DFT results

Formula, Symmetry, Case, measured, Theory, Remark, Result
tritin tetroxide, P2₁/c, "substitutional copper on the tin site (6-fold site), 1-in-12 replacement", "Sn3O4 (P21/c): band gap 2.46 eV (powder, nanostructure, UV-vis diffuse reflectance)", r2SCAN+rVV10, "doubtful: the moment doesn't fit the electron count, so bands are partly filled on this k-mesh", computed largest energy gap near the Fermi level 1.159 eV; computed energy gap between occupied and unoccupied states 0.000 eV
W₂RuAl₅, P4/mmm, "substitutional zinc on the aluminum site (next to 8 Al and 4 W), 1-in-20 replacement", -, DFT-r2SCAN, -, lattice parameter along the a axis 3.796 Å; lattice parameter c 8.190 Å; average distance from the dopant site to its 12 nearest neighbors 2.784 Å; volumetric strain based on volume per atom -0.179 %
MgInBi, F4̄3m, -, -, DFT-HSE06, -, computed energy gap between occupied and unoccupied states 0.055 eV
Ga2AlAsTe3, Cm, "(010) surface, 4.1 Å film", -, HSE03, -, IP 5.92 eV
L12 Co₃Pd, -, "(111) slab, slab thickness = 8.3 Å", -, AM05, -, E_vac − E_F 4.80 eV
Sr3Pd8Au, C2/m, "neutral Sr-on-Pd antisite (7-fold site), 36-atom cell, from the pure elements", -, DFT-PBEsol, -, E_f 0.69 eV
Fr₂Ni₃S₄, Fmmm, "(110) slab, slab thickness = 7.6 Å", -, DFT-r2SCAN, -, maximum local spin moment 0.674 Bohr magnetons
Co₅Pt₂, C2/m, "(001) slab, slab thickness = 11.4 Å", -, N12, -, net magnetization 1.33 μ_B/atom